compound & space group & system & functional & remark & result & measured \\
\hline
WTiO$_4$ & P2/c, No. 13 & - & DFT-PBEsol & doubtful: the average over energy may be far from the value at the Fermi level itself, and can even change the other way & average DOS within approximately ±0.4 eV of the Fermi level 0.328 states/eV per atom & - \\
BaSrTi$_2$O$_6$ & P4/mmm, No. 123 & - & rev-vdW-DF2 & doubtful & directionally averaged hole effective mass (harmonic mean) 1.136 m0 & - \\
H$_2$CdO$_2$ & P-3m1, No. 164 & biaxially strained by -2.4% in the (0001) plane, cell otherwise fixed & PBE+D3(BJ) & - & static dielectric constant 8.2 & - \\
InGa$_3$Sb$_4$ & P3m1, No. 156 & +1.5% (0001) biaxial strain & DFT-PBEsol & - & strain energy per atom 4.324 meV per atom; average in-plane normal stress (+ tensile, − compressive) 1.501 GPa & - \\
RuCo$_4$Si$_{10}$ & I4/mmm, No. 139 & -2% (001) biaxial strain & PET-OMat-S (machine-learned potential) & - & strain energy per atom 6.012 meV per atom; average in-plane normal stress (+ tensile, − compressive) -3.189 GPa & - \\
Hg$_6$PAs$_3$ & R-3m, No. 166 & - & DFT-PBEsol & - & E$_f$ 0.32 eV/atom & - \\
SnSi2CGe2 & I-4m2 & - & PET-OMAD-S (machine-learned potential) & - & V/N 18.8 Å³/atom & - \\
Ta2O5 & Pmm2 & +0.75% shear strain between [001] and [100] & optB88-vdW & - & computed minimum vertical band gap 2.610 eV & unstrained Ta2O5 (Amm2): band gap = 4.0 eV (powder, diffuse reflectance) \\
HfTa2Nb2C5 & P1 & P1 order & PET-OMAD-S (machine-learned potential) & - & bulk modulus B 278 GPa & - \\
Pt$_6$PbSb & P4/mmm, No. 123 & - & DFT-r2SCAN & - & V/N 16.9 Å³/atom & - \\
Al$_3$AsSb$_2$ & P3m1, No. 156 & - & PBEsol+D3(BJ) & - & E$_f$ -0.11 eV/atom & - \\
Mo$_2$As$_2$O & R-3m, No. 166 & [0001] axis strained uniaxially by +3% & DFT-PBEsol & - & average DOS within approximately ±0.2 eV of the Fermi level 0.745 states/eV per atom; strain energy per atom 8.883 meV per atom; uniaxial stress (tension positive) 4.612 GPa & - \\
La$_2$CrVO$_6$ & R-3, No. 148 & - & MACE-MPA-0 (machine-learned potential) & not the ground state; without LO-TO splitting & highest Γ-point phonon frequency 662 cm^-1 & - \\
Mn$_2$Au$_3$Ni$_3$ & P-4m2, No. 115 & lattice parameters set to Mn$_2$Pd$_3$Ni$_3$ values & DFT (LDA) & doubtful & average DOS within approximately ±0.2 eV of the Fermi level 0.240 states/eV per atom; DOS spin polarization near E$_F$ 38.21 % & - \\
Ag$_2$ZnHgAs$_2$S$_6$ & P1, No. 1 & lattice parameters set to Ag$_2$CdHgAs$_2$S$_6$ values & DFT (LDA) & - & computed minimum vertical band gap 1.396 eV & - \\
LaGaO3 & Imma & -2.4% biaxial strain in the (010) plane & DFT-PBEsol & - & lattice parameter a 5.338 Å; unit-cell parameter b 7.933 Å; c 5.404 Å; mass density 7.448 g/cm3; average nearest-neighbor distance 2.032 Å; shortest bond length from Ga to its first coordination sphere 1.928 Å & unstrained LaGaO3 (perovskite, Pnma): density = 7.208 g/cm³ (from unit-cell volume) \\
TiSiO$_4$ & F-43m, No. 216 & -0.75% (001) biaxial strain & rigid-ion Morse (force field) & - & strain energy per atom 0.634 meV per atom; average in-plane normal stress (+ tensile, − compressive) -0.680 GPa & - \\
CoAuAl3 & P3m1 & +1% uniaxial strain along [0001] & DFT (LDA) & - & computed bandgap energy 0.00 eV & - \\
LiBiHf$_2$O$_6$ & P4/mmm, No. 123 & - & DFT (LDA) & - & computed minimum vertical band gap 2.443 eV & - \\
Cu3Au-type Pt$_3$Zn & - & - & DFT-PBE & - & bulk modulus B 213 GPa & - \\
TlGaTe$_2$ & R-3m, No. 166 & - & DFT-PBEsol & doubtful & Fermi velocity averaged over the Fermi surface 6.908 10⁵ m/s & - \\
NbV$_2$MoS$_6$ & R3, No. 146 & - & DFT-PBEsol & - & E$_f$ -0.94 eV/atom & - \\
CdMnTe$_2$ & Cm, No. 8 & +1.5% (001) biaxial strain & DFT-PBEsol & doubtful & directionally averaged hole effective mass (harmonic mean) 0.371 m0 & - \\
Zn3SeTe2 & I-4m2 & +1.2% uniaxial strain along [001] & rev-vdW-DF2 & - & conduction-band effective mass 0.08 m0 & - \\